Simulation summary

We ran LDA on a two-dimensional crystal of rhombohedral Ga2TeSe in R3m (2L) (remark: doubtful) and found that its ionisation energy is 5.09 eV. When the (100) surface plane of monoclinic molybdenum cobalt sulfide (Mo2CoS4) in C2/m (slab thickness = 11.3 Å) is calculated with PBE, the surface energy γ is 2.28 J/m2. We ran PW91 on the (100) surface plane of orthorhombic LiAlBr4 (lithium tetrabromoaluminate) in Cmmm (slab thickness = 8.4 Å) and found that its calculated direct band gap is 1.503 eV. We ran r2SCAN on rhombohedral indium gallium aluminum phosphide (In2Ga2AlP5) in R3m and found that its calculated band-gap energy is 1.27 eV. When Sn substituting for Bi in InGa2As2Bi in P3m1 (1 in 4) is calculated with PBE (remark: doubtful), the DOS within ~0.4 eV of EF is 0.168 states/eV per atom. When triclinic Ti-Nb-Al compound Ti2NbAl9 in P-1 is calculated with r2SCAN, the DOS within ~0.4 eV of EF is 0.337 states/eV per atom. We ran MACE-MPA-0 (machine-learned potential) on cubic Ba4SO3 in Pm-3m (remark: doubtful: the cell and its end members may not have kept one structure) and found that its formation energy referenced to the Fm-3m phases of BaO and BaS is 156.2 meV per atom. We ran PW91 on a neutral Ge interstitial in GeSiC2 in P63mc (32-atom cell, from the pure elements) (remark: doubtful: it includes the strain energy of another functional's geometry) and found that its defect formation energy is 10.47 eV. When thortveitite-type indium disilicate is calculated with PBEsol, the mean atomic volume is 12.0 Å^3/atom. Experimentally, it has a volume of 11.89 Å³/atom (300 K, diffraction). When cubic SnSi3C4 in P-43m is calculated with LDA, the ε(0) is 11.4. When In5N2P3 in Cm is calculated with PBEsol, the DOS within ~0.4 eV of EF is 0.102 states/eV per atom. When the (101) surface of Bi2O2Se in I4/mmm (3.7 Å film) is calculated with r2SCAN, the electron affinity is 3.27 eV. When the (100) surface of MoNi3 in Pmmn (4.1 Å film) is calculated with LDA, the calculated band-gap energy is 0.00 eV. We ran PBE+D3(BJ) on I substituting for Te (I_Te) in rhombohedral InGaSeTe in R3m (-1.5% biaxial strain in the (0001) plane (indexed on the ordered cell), 14.3% I doping) and found that its calculated largest energy gap near the Fermi level is 0.637 eV and its calculated energy gap between occupied and unoccupied states is 0.000 eV. We ran r2SCAN on the (001) surface of rock-salt LaAs in Fm-3m (15.5 Å film) and found that its electron affinity is 3.75 eV. When the (10-10) surface of In6As3SbP2 in P31m (19.3 Å film) is calculated with PBEsol, the mean nearest-neighbour distance is 2.586 Å, the separation of the film's two opposite outermost atomic planes is 17.75 Å and the shortest interatomic distance is 2.489 Å. When monoclinic Cs3P2Br7Cl2 in Cm is calculated with SevenNet-0 (machine-learned potential), the VRH shear modulus G is 2.84 GPa, the isotropic Young's modulus in the Voigt–Reuss–Hill (VRH) scheme is 7.58 GPa, the highest phonon frequency at q = 0 for the cell used in the calculation is 418.1 1/cm, the formation energy referenced to the P-3m1 phases of Cs3P2Cl9 and Cs3P2Br9 is -15.46 meV per atom, the Poisson's ratio (Hill) is 0.334 and the longitudinal acoustic velocity (polycrystalline average) is 1.815 km s⁻¹. We ran r2SCAN on the (11-20) surface of In2PSb in P3m1 (6.7 Å film) and found that its ionisation energy is 5.23 eV. When rhombohedral gallium aluminum oxide (GaAlO3) in R32 is calculated with PBEsol0, the calculated largest energy gap near the Fermi level is 6.660 eV and the calculated energy gap between occupied and unoccupied states is 6.660 eV. As measured, GaAlO3 (alloy, R-3c) has a band gap of 6.45 eV (film, XPS energy-loss onset). We ran PBE on As substituting for Si (As_Si) in tetragonal Zr2Si (dizirconium silicide) in I4/mcm (1 out of 8) and found that its DOS within ~0.4 eV of EF is 0.529 states/eV per atom. When tetragonal NaBaIn2GaP4 in P-42m is calculated with PET-MAD-S 1.6 (machine-learned potential), the ΔEf is -0.34 eV/atom. We ran RPBE on a rock salt scandium nitride(110) slab (slab thickness = 14.2 Å) and found that its workfunction is 3.01 eV. We ran PBEsol on HfZrTi6O16 in Pmmm and found that its ΔEf is -3.17 eV/atom. When a two-dimensional crystal of monoclinic zirconium titanium selenide (ZrTiSe4) in P2/m (1-layer-thick film) is calculated with LDA, the cleavage energy is 0.28 J/m2.